DFT results

We ran r2SCAN+rVV10 on Tl₅AtBr₈ in I-4, no. 82 and found that its atomic volume is 34 Å^3/atom.
In experiments on Pb2V2O7 (P21/c), the volume is 14.86 Å³/atom (diffraction). We ran r²SCAN on Pb2V2O7 in P21/c and found that its atomic volume is 15 Å^3/atom.
When AlPt₄Sr₂Ge₃ in P-4m2, no. 115 is calculated with r²SCAN, the atomic volume is 20 Å^3/atom.
When La₃PS₆ in Cmc2₁, no. 36 is calculated with r2SCAN+rVV10, the atomic volume is 27 Å^3/atom.
We ran r²SCAN on LaCo6Si4 in P-6m2 and found that its atomic volume is 13 Å^3/atom.
In experiments on As4O6 (Fd-3m), the volume is 16.98 Å³/atom (diffraction). We ran r2SCAN+rVV10 on arsenolite (As4O6) in Fd-3m and found that its atomic volume is 16 Å^3/atom.
When Ga2PbAt6 in R3 is calculated with r2SCAN+rVV10, the atomic volume is 43 Å^3/atom.
We ran r2SCAN+rVV10 on HgLi₆I₈ in Fm-3m, no. 225 and found that its atomic volume is 29 Å^3/atom.
When AlSr₂SbS₅ in Cmc2₁, no. 36 is calculated with r²SCAN, the atomic volume is 24 Å^3/atom.
When Sn₂Cu₉Ca in P4/mbm, no. 127 is calculated with r²SCAN, the atomic volume is 15 Å^3/atom.
We ran r²SCAN on Zn₅Pd₇Y in Imm2, no. 44 and found that its atomic volume is 15 Å^3/atom.
We ran r2SCAN+U+rVV10 on NiAg₂K₃Br₉ in P2₁/m, no. 11 and found that its atomic volume is 28 Å^3/atom.
When AgHgBF₆ in P1, no. 1 is calculated with r2SCAN+rVV10, the atomic volume is 14 Å^3/atom.
We ran r2SCAN+rVV10 on SnRbBr₂Cl in I4/mcm, no. 140 and found that its atomic volume is 36 Å^3/atom.
When Pd₂CoCs₂S₄ in Fmmm, no. 69 is calculated with r2SCAN+rVV10, the atomic volume is 25 Å^3/atom.
We ran r²SCAN on CuPt₆Cr in Fm-3m, no. 225 and found that its atomic volume is 15 Å^3/atom.